{"compound": "PtCoFe2", "space_group": "Pmmm, no. 47", "method": "SevenNet-0 (machine-learned potential)", "shear modulus (Hill average) [GPa]": 51.42, "Young's modulus (Hill average) [GPa]": 138.2, "Poisson's ratio (Hill average)": 0.344, "longitudinal speed of sound in a polycrystal [km/s]": 4.181, "transverse speed of sound in a polycrystal [km/s]": 2.041, "elastic Debye temperature [K]": 295.7}
{"compound": "Sn2Ni3Sb2", "space_group": "Cm, no. 8", "system": "(001) biaxial strain, ε = -0.8%", "method": "PBEsol", "longest distance from Ni to its first shell of neighbours [Å]": 2.826, "strain normal to the (001) plane [%]": 0.776}
{"compound": "VInTlO4", "space_group": "P-3m1, no. 164", "method": "r²SCAN", "net moment [μB/atom]": 0.00}
{"compound": "rutile SnO2", "space_group": "P4_2/mnm, no. 136", "system": "+1.5% strain applied along the [100] axis", "method": "PBEsol", "energy relative to the unstrained cell [meV/atom]": 0.910, "uniaxial stress, positive in tension [GPa]": 1.710}
{"compound": "NbTaN2", "space_group": "P-6m2", "method": "PBEsol", "remark": "doubtful: it includes the strain energy of another functional's geometry", "energy of formation [eV/atom]": -1.34}
{"compound": "wolframite-type TaScO4", "method": "PBE", "density [g/cm³]": 6.734, "mean distance to the nearest neighbour [Å]": 1.965, "lattice constant a [Å]": 4.833, "lattice constant b [Å]": 5.749, "lattice constant c [Å]": 5.147, "β of the conventional cell [°]": 91.36}
{"compound": "CoPd", "space_group": "P-6m2, no. 187", "experimental value": "CoPd (alloy, Fm-3m): ordered moment = 2 μB (for Co, neutron diffuse scattering)", "method": "WC", "density of states within about 0.2 eV of the Fermi level [states/eV per atom]": 1.058, "mean Fermi velocity [10⁵ m/s]": 3.280, "spin polarisation near the Fermi level [%]": -73.55, "largest spin moment on one atom [μB]": 2.037}
{"compound": "PtSe2", "system": "sheet", "method": "PW91", "ionization energy [eV]": 5.69}
{"compound": "BaSi2", "space_group": "P6/mmm", "method": "r2SCAN+D3(BJ)", "density of states within about 0.2 eV of the Fermi level [states/eV per atom]": 0.559, "mean Fermi velocity [10⁵ m/s]": 5.890}
{"compound": "calcite-type GaBO3", "system": "-1.5% strain applied along the [1-100] axis", "method": "PBEsol", "remark": "doubtful", "hole mass (harmonic mean over directions) [m_e]": 1.323}
{"compound": "cubic perovskite NbSrO3", "space_group": "Pm-3m, no. 221", "system": "(001) biaxial strain, ε = -2.4%", "method": "PBE", "remark": "doubtful: the k-mesh, or the interpolation on it, may be too coarse", "density of states at the Fermi level [states/eV per atom]": 0.240}
{"compound": "Al4NPAs2", "space_group": "Cm, no. 8", "method": "PBEsol", "transverse speed of sound in a polycrystal [km/s]": 3.484, "elastic Debye temperature [K]": 437.6}
{"compound": "HfSnO4", "space_group": "Cmmm, no. 65", "method": "PBEsol", "bulk modulus [GPa]": 201}
{"compound": "NiCu3", "space_group": "Pm-3m", "method": "PET-OMAD-S (machine-learned potential)", "volume [Å³/atom]": 11.0}
{"compound": "CO2", "space_group": "C2/c, no. 15", "method": "PBEsol+D3", "hole mass (harmonic mean over directions) [m_e]": 1.957}
{"compound": "TaYO4", "space_group": "P-4m2, no. 115", "system": "P = 1.5 GPa", "method": "PBEsol", "change in volume [%]": -0.776}
{"compound": "CoNiSi2", "space_group": "Pmc21", "system": "-1.6% biaxial strain in the (001) plane", "method": "PBEsol", "density of states within about 0.2 eV of the Fermi level [states/eV per atom]": 0.346, "energy relative to the unstrained cell [meV/atom]": 5.286, "mean in-plane stress, positive in tension [GPa]": -4.400}
{"compound": "AgRbSe", "space_group": "F-43m, no. 216", "method": "PBE", "energy of formation [eV/atom]": -0.37}
{"compound": "CoNa5SO2", "space_group": "P4/mmm, no. 123", "method": "vdW-DF-cx", "largest spin moment on one atom [μB]": 1.698}
{"compound": "ordered SrZr0.5Ti0.5O3", "space_group": "I4/m, no. 87", "system": "[110] axis strained by -2.25%, remaining dimensions unchanged", "method": "PBEsol", "energy relative to the unstrained cell [meV/atom]": 6.745, "uniaxial stress, positive in tension [GPa]": -7.311}
{"compound": "hexagonal Co2Ge", "space_group": "P6_3/mmc, no. 194", "system": "P = 4.5 GPa", "method": "r2SCAN+rVV10", "density of states within about 0.2 eV of the Fermi level [states/eV per atom]": 0.870}
{"compound": "Al3NPAs", "space_group": "P3m1", "method": "r²SCAN", "volume [Å³/atom]": 17.6}
{"compound": "In4Al3P3As4", "space_group": "R3m", "method": "PBE+D3", "calculated smallest direct gap [eV]": 0.497}
{"compound": "BiVC2", "space_group": "P3m1", "method": "r²SCAN", "density of states within about 0.4 eV of the Fermi level [states/eV per atom]": 0.379}
{"compound": "In3As2P", "space_group": "P3m1, no. 156", "method": "PET-MAD-S 1.6+D3(BJ) (machine-learned potential)", "elastic constant C44 [GPa]": 22.03, "Poisson's ratio (Hill average)": 0.316, "Vickers hardness (empirical estimate) [GPa]": 3.836, "longitudinal speed of sound in a polycrystal [km/s]": 4.197, "transverse speed of sound in a polycrystal [km/s]": 2.176, "elastic Debye temperature [K]": 241.4}
{"compound": "ZrTiNb4N6", "space_group": "C2", "system": "at 6 GPa", "method": "r²SCAN", "longest distance from Ti to its first shell of neighbours [Å]": 2.144, "change in volume [%]": -1.929}
{"compound": "NiPtFe", "space_group": "P3m1, no. 156", "system": "(0001) biaxial strain, ε = +2%", "method": "PW91", "net moment [μB/atom]": 1.26}
{"compound": "NiFe2B3", "space_group": "Cmcm, no. 63", "method": "PBEsol", "density of states within about 0.4 eV of the Fermi level [states/eV per atom]": 0.576, "spin polarisation near the Fermi level [%]": -23.76, "largest spin moment on one atom [μB]": 0.722}
{"compound": "ordered Cs0.5Rb0.5Cl0.5I0.5", "space_group": "R3m, no. 160", "method": "PET-OMAD-S (machine-learned potential)", "bulk modulus [GPa]": 12}
{"compound": "MoWTaP3", "space_group": "Amm2, no. 38", "system": "-1.2% strain applied along the [100] axis", "method": "PBEsol", "volume [Å³/atom]": 14.6}
{"compound": "CdPbSSe", "space_group": "R3m, no. 160", "method": "PBEsol", "volume [Å³/atom]": 23.9}
{"compound": "Bi4AsO4I", "space_group": "C2/m, no. 12", "system": "+0.75% strain applied along the [001] axis", "method": "SevenNet-0 (machine-learned potential)", "volume [Å³/atom]": 20.7}